Simulation summary

| crystal | space group | system | measured | functional | remark | result |
|---|---|---|---|---|---|---|
| Al$_{7}$P$_{2}$AsSb$_{4}$ | #160 | - | - | PET-OMAD-S (machine-learned potential) | - | bulk elastic modulus 59 GPa |
| CdLaCsTe$_{3}$ | #63 | - | volume 39.28 Å³/atom (293 K, diffraction) | PBEsol | - | V/N 38.6 Å³/atom |
| Mn2AlB2 MAB phase | Cmmm | -1% uniaxial strain along [001] | - | HISS | doubtful: the run may have ended in a false, metastable or unconverged electronic or spin state | magnetization M 0.32 μB/atom |
| Fe7Ni | Pmmm | - | - | PBEsol+SOC | - | magnetization M 2.28 μB/atom |
| Ga$_{2}$Ti$_{5}$ZrO$_{2}$ | #38 | - | - | HISS | - | near-Fermi-level density of states (DOS, window half-width ≈ 0.2 eV) 0.403 states/eV per atom |
| AgScCs$_{2}$Cl$_{6}$ | #225 | - | - | PET-MAD-S 1.6 (machine-learned potential) | - | V/N 28.7 Å³/atom |
| Pb$_{4}$Fe | #124 | - | - | PET-OMat-S (machine-learned potential) | - | bulk elastic modulus 28 GPa |
| V2GaC | P63/mmc | -1.2% biaxial strain in the (10-10) plane | - | HSEsol | - | calculated energy band gap 0.00 eV |